Calculated properties

Formula; Symmetry; Case; measured; Functional; Remark; Result
tetragonal Cl4 Cs1 Mn1 Rb1; I4mm; collinear AFM, moments changing sign from one (110) plane to the next; -; r2SCAN meta-GGA; -; highest spin magnetic moment among all atomic sites 4.503 μ_B
cubic elpasolite Rb2KVF6; -; -1.2% [111] uniaxial strain; "unstrained Rb2KVF6 (Fm-3m): a = 8.855 Å (diffraction); unstrained Rb2KVF6 (elpasolite, Fm-3m): density = 3.59 g/cm³ (powder)"; DFT (PBEsol); -; "lattice parameter a 8.838 Å; calculated density 3.608 g/cm³; mean nearest-neighbor separation 2.220 Å; minimum distance from Rb to its nearest neighbors 3.085 Å; distance from rubidium to the furthest atom in its first coordination sphere 3.155 Å; ⟨ε_⊥⟩ 0.490 %"
hexagonal As1 Mn3 Ni3 P2; P-6; (0001) biaxial strain, ε = -1.2%; -; DFT (PBEsol); -; relative change in the (0001) interplanar spacing 1.311 %
NiPS3; C2/m; -; a = 5.812 Å (on the paper's own axes); rVV10; -; "lattice parameter a 5.868 Å; lattice parameter b 10.17 Å; lattice constant c 6.611 Å; calculated density 3.275 g/cm³; mean nearest-neighbor separation 2.141 Å; angle between the a and c axes of the conventional cell 107.1 degrees"
alpha-quartz silica; -; (0001) biaxial strain, ε = -0.8%; -; DFT-LDA; -; relative change in the (0001) interplanar spacing 0.172 %
InI; -; sheet; -; r2SCAN meta-GGA; -; CBM depth below vacuum 2.51 eV
orthorhombic BiVO4 (bismuth vanadate); Cmmm; -; -; PBE+U; doubtful: the gap is so narrow that the bands may be inverted; directionally averaged hole effective mass (harmonic mean) 0.242 mₑ
monoclinic HfO2 (hafnium oxide); C2/m; -; HfO2 (P21/c): volume = 11.53 Å³/atom (diffraction); SevenNet-l3i5 (machine-learned potential); -; V/N 14.7 Å^3/atom